rhombohedral Bi (R-3m): calculated and measured properties

Lattice constant a
- calculated, HSE06+D3: 4.457 Å
- calculated, BEEF-vdW: 4.624 Å
- calculated, r²SCAN0: 4.463 Å
- calculated, vdW-DF3-opt2: 4.566 Å
- calculated, DFT (PBEsol): 4.526 Å
- calculated, OFR2: 4.52 Å
- calculated, hybrid DFT (HSE06): 4.515 Å
- calculated, vdW-DF2: 4.711 Å
- calculated, DFT (r2SCAN): 4.535 Å
- calculated, DFT (LDA): 4.5 Å
- calculated, optB86b-vdW: 4.563 Å
- calculated, PBE0: 4.504 Å
- calculated, DFT (PBE): 4.584 Å
- calculated, r²SCAN+rVV10: 4.52 Å
- experiment: 4.546 Å (rhombohedral)
- experiment: 4.547 Å (X-ray diffraction)

C66
- calculated, RPBE: 18.4 GPa
- calculated, rev-vdW-DF2: 25.6 GPa
- calculated, PBE0: 25.4 GPa
- calculated, DFT (LDA): 30.4 GPa
- calculated, PBE+D3: 28.6 GPa
- calculated, DFT (PBEsol): 27.7 GPa
- calculated, optB88-vdW: 24.3 GPa
- calculated, r²SCAN+rVV10: 27.6 GPa
- calculated, r²SCAN+D4: 26.3 GPa
- calculated, DFT (PBE): 22.2 GPa
- calculated, BLYP: 16.3 GPa
- calculated, rVV10: 23.5 GPa
- calculated, DFT (r2SCAN): 24.1 GPa
- calculated, revPBE+D3: 31.3 GPa
- experiment: 17.65 GPa (trigonal, single crystal)

Poisson's ratio
- calculated, PBE0: 0.276
- calculated, DFT (r2SCAN): 0.289
- calculated, HSEsol: 0.281
- calculated, B3LYP: 0.271
- calculated, DFT (LDA): 0.302
- calculated, BEEF-vdW: 0.299
- calculated, RPBE: 0.304
- calculated, revPBE+D3: 0.286
- calculated, vdW-DF2: 0.302
- calculated, rVV10: 0.309
- calculated, DFT (PBEsol): 0.334
- calculated, DFT (PBE): 0.306
- calculated, r²SCAN+D4: 0.289
- calculated, r²SCAN+rVV10: 0.288
- experiment: 0.33 (polycrystal, 295 K)
- experiment: 0.332 (A7)
- experiment: 0.3336 (polycrystal, 298 K)